HfCoGe2 (P4/nmm), +4.5% biaxial strain in the (110) plane / HSE06 / calculated band gap 0.00 eV
Mg2Cu3In (Cmmm, No. 65) / r2SCAN / lowest optical phonon at the zone centre (negative if imaginary) 57.05 cm⁻¹
yttrium niobate (P2/c, No. 13), uniaxial strain ε = +2.4% along [100] / SOGGA / volume 12.1 Å³/atom; vs observed: unstrained YNbO4 (C2/c): volume 12.36 Å³/atom (diffraction)
Sn2CuIn (P4/mmm, No. 123) / r2SCAN / density of states within about 0.2 eV of the Fermi level 0.410 states/eV per atom / mean Fermi velocity 11.24 10⁵ m/s
Cd3S2Se (Immm, No. 71), at 1 GPa / MS-B86bl / volume 21.3 Å³/atom
RbLaSnBr6 (P312, No. 149), biaxially strained by -1% in the (11-20) plane / PET-OMat-S (machine-learned potential) / energy relative to the unstrained cell 0.290 meV/atom / mean in-plane stress, positive in tension -0.105 GPa
TiTeHBr (R3m, No. 160) / rVV10 (remark: without LO-TO splitting) / highest zone-center phonon frequency 877 cm-1
Ba2CuO2F (R-3m, No. 166) / HSE06 / elastic constant C33 54.99 GPa / elastic constant C44 13.38 GPa / Poisson's ratio (Hill average) 0.367 / longitudinal speed of sound in a polycrystal 3.682 km/s / transverse speed of sound in a polycrystal 1.686 km/s / elastic Debye temperature 202.4 K
NaScMnCl6 (P312, No. 149) / PBEsol (remark: without LO-TO splitting) / highest zone-center phonon frequency 306 cm-1
Hf2Ti2CN3 (P4mm) / PBEsol / volume 10.6 Å³/atom
PbGe3Si6 (Imm2, No. 44) / HSEsol / calculated smallest direct gap 0.302 eV
Pb3ZnSe4 (P4/mmm, No. 123) / GFN1-xTB (tight binding) / shear modulus (Hill average) 33.71 GPa / Young's modulus (Hill average) 88.43 GPa / elastic constant C11 128.6 GPa / elastic constant C12 93.19 GPa / elastic constant C13 28.04 GPa / elastic constant C33 152.4 GPa